orthorhombic SnSi3 [Fmm2], +1.5% (010) biaxial strain, out-of-plane dimension fixed | DFT (PBEsol) | lowest optical-branch frequency at the BZ center (negative for an imaginary mode): 93.22 1/cm
triclinic Hf3ZrO8 [P1], keeping the ZrTi3O8 lattice | LDA+U | hole eff. mass (directional harmonic avg.): 1.797 m_0
griceite (lithium fluoride), ε_[001] = +1%, uniaxial | MACE-MPA-0 (machine-learned potential) | average volume per atom: 8.7 Å³ per atom [experiment: unstrained LiF (Fm-3m): volume 8.17 Å³/atom (diffraction)]
ZnO [Fm-3m], on the lattice of NiO | rSCAN | calculated energy gap: 2.49 eV [experiment: unstrained ZnO (hexagonal): band gap 3.3 eV (298 K, direct, approximate)]